Computed values

1. Hf2Te3 (R-3), (2-1-16) surface: r2SCAN meta-GGA work function φ 3.90 eV
2. trigonal Hf2TaMn3(11-20) surface (P-3m1): r2SCAN meta-GGA work function φ 4.46 eV
3. cubic ordered Mg0.25Cd0.75Se (P-43m): r2SCAN+rVV10 ρ_calc 5.06 g/cc, energy above the lowest-energy combination of other phases 8 meV/atom, cohesive energy of the solid 2.98 eV per atom
4. ScCu6Si2 (P4/mmm), (111) surface: r2SCAN meta-GGA work function φ 4.42 eV
5. K2Cd3GeAs4 (P-3m1): r2SCAN, with independent particles 193 nm k value of the film 2.10, index of refraction of the film at 193 nm 1.16, thickness giving an optical density (OD) of 3 at a wavelength of 193 nm 53 nm
6. orthorhombic MoIrSi (Pnma): r2SCAN meta-GGA bulk modulus K 275 GPa
7. rhombohedral Fe5Ga2Si (R-3m): DFT (PBEsol) bulk modulus K 202 GPa
8. monoclinic InIrO4 (P2_1/c): r2SCAN+DMFT at 600 K change in resistivity ρ on lowering the assumed scattering rate from Γ to Γ/10 60 %
9. MgHfN2 (R-3m), bands: hse06, direction: fastest, kelvin: 300, field: 300, length: 50: ensemble Monte Carlo (on r2SCAN's valleys corrected by HSE06) average electron velocity over the first 50 nm at 300 kV/cm 1.76 10⁷ cm/s, μ_e along the field (Monte Carlo) 320 cm²/Vs
10. Bi2MgSnO6 (R3): r2SCANh, of the electrons alone, at long wavelengths Δn 0.047, refractive index (RI) 2.198
11. monoclinic Li4Co3Sn3Nb2O16 (Cm): r2SCAN+U with the gap of HSE06, with independent particles 193 nm k value of the film 0.85, index of refraction of the film at 193 nm 2.29
12. Sr6Fe(CN2)2N3 (P21212): r2SCAN meta-GGA average volume per atom 17.6 Å^3/atom [observed: volume 17.62 Å³/atom (295 K, diffraction)]
13. rhombohedral Sc3Se4 (R-3m): r2SCAN meta-GGA ρ_calc 4.52 g/cc, energy above the lowest-energy combination of other phases 99 meV/atom, cohesive energy of the solid 5.04 eV per atom, D(E_F) 0.31 per eV per atom
14. Er11Ir4Tl9 (Cmmm): Meep, on r2SCAN 365 nm extinction ratio as a wire-grid polarizer 27.1 dB, WGP transmittance at 365 nm 66 %
15. tetragonal Zn2PI (I-42d): r2SCAN, from the elastic constants polycrystalline longitudinal sound velocity 3.92 km s⁻¹, transverse elastic wave velocity v_t of the polycrystalline material 2.11 km s⁻¹, Debye characteristic temperature from elastic data 236 K
16. rhombohedral Hf6O (R-3): r2SCAN, from the optical spectrum ħω_p (Drude) 2.19 eV
17. tetragonal HoPt7Si2 (I4/mmm): r2SCAN meta-GGA λ⟨ω²⟩ 72.3 meV², logarithmic average phonon frequency ω_log in r2SCAN 14.0 meV
18. trigonal MgZn2P2 (P-3m1): HSE06 hybrid DFT theoretical minimum direct band gap 2.15 eV
19. Sr3Si4 (Immm): a learned potential, harmonic, on a structure that the potential relaxed and DFT didn't lowest zone-center optical phonon frequency (MLIP, imaginary shown as negative) -47 cm⁻¹, ML-potential frequency of the top Gamma-point phonon excluding the LO shift 424 cm⁻¹, lowest cell-doubling zone-boundary phonon frequency (MLIP, imaginary modes shown as negative) -95 cm⁻¹, most negative phonon frequency (MLIP, 0 if no imaginary modes) -95 cm⁻¹, maximum phonon frequency (machine-learning potential) 428 cm⁻¹
20. MnAu8 (I4/mmm), (110) surface: r2SCAN+rVV10 work function φ 4.96 eV
21. cubic CaMo2O4 (Fd-3m): r2SCAN+U with independent particles and r2SCAN+U's gap, at long wavelengths long-wavelength birefringence in the independent-particle approximation 0.001, independent-particle refractive index in the long-wavelength limit 2.10
22. Tm3GaC (Pm-3m): r2SCAN meta-GGA (remark: 4f moments left out) total magnetic moment per atom 0.00 μ_B/atom
23. monoclinic MgInF5 (C2/c): r2SCAN meta-GGA average volume per atom 13.1 Å^3/atom
24. tetragonal Gd2Ti2O5Te2 (I4/mmm): HSE06 hybrid DFT average volume per atom 18.8 Å^3/atom